formula	space group	system	method	remark	result	measured
cubic perovskite NiTlF3	-	-	r2SCAN+rVV10	-	largest spin moment on one atom 1.740 μB	-
tetragonal HgO	-	-	LDA+SOC	-	density of states within about 0.2 eV of the Fermi level 0.369 states/eV per atom; mean Fermi velocity 3.188 10⁵ m/s	-
KPtH3	P63/mmc	-	rVV10	-	formation energy -0.23 eV per atom	-
Li2SrGeSe4	I-42m	at 1.5 GPa	LDA	-	volume 21.9 Å³ per atom	-
rock-salt YSe	-	-	PBEsol	-	volume 23.0 Å³ per atom	volume 23.19 Å³/atom (diffraction)
monoclinic BiPt16As	C2/m, No. 12	-	LDA	-	density of states within about 0.4 eV of the Fermi level 0.997 states/eV per atom	-
tetragonal Sn2CuO3	P4mm, No. 99	-1.5% strain applied along the [110] axis	r2SCAN+D3(BJ)	-	calculated band gap 0.00 eV	-
CoNiSi2	P21	+3.6% biaxial strain in the (010) plane	r2SCAN	-	longest distance from Ni to its first shell of neighbours 2.838 Å; strain normal to the (010) plane -2.776 %	-
orthorhombic Cu12AgNiGe2	Imm2, No. 44	-	r2SCAN	-	lattice constant a 5.174 Å; lattice constant b 8.442 Å; lattice constant c 8.931 Å; density 9.147 g/cm³; mean distance to the nearest neighbour 2.525 Å; shortest distance from Cu to its first shell of neighbours 2.501 Å	-
monoclinic Zn2CdCa3N2As2	Pm, No. 6	-	HSE06	-	calculated band gap 0.80 eV	-
tetragonal AuUSb2	P4/nmm, No. 129	-	HSE06	not the ground state	density of states within about 0.2 eV of the Fermi level 0.305 states/eV per atom; spin polarisation near the Fermi level 36.15 %; largest spin moment on one atom 2.688 μB	-
rhombohedral Al7P2As3Sb2	R3m, No. 160	-	PET-MAD-S 1.6+D3(BJ) (machine-learned potential)	-	elastic constant C44 33.55 GPa; Poisson's ratio (Hill average) 0.266; Vickers hardness (empirical estimate) 5.586 GPa; longitudinal speed of sound in a polycrystal 5.667 km/s; transverse speed of sound in a polycrystal 3.201 km/s; elastic Debye temperature 369.4 K	-